monoclinic TaS3 (P21/m): theory against experiment

Density
- measured: 6.2 g/cm³ (monoclinic, X-ray diffraction)
- calculated, vdW-DF3-opt2: 6.16 g/cm³
- calculated, r²SCAN+rVV10: 6.14 g/cm³

Band gap
- measured: 0.16 eV (monoclinic, Peierls (CDW) gap 2Δ, below the Peierls transition, resistivity)
- calculated, r²SCAN+rVV10: 0.00 eV
- calculated, vdW-DF3-opt2: 0.00 eV

Volume
- measured: 18.55 Å³/atom (293 K, diffraction)
- calculated, r²SCAN+rVV10: 18.74 Å³/atom
- calculated, vdW-DF3-opt2: 18.48 Å³/atom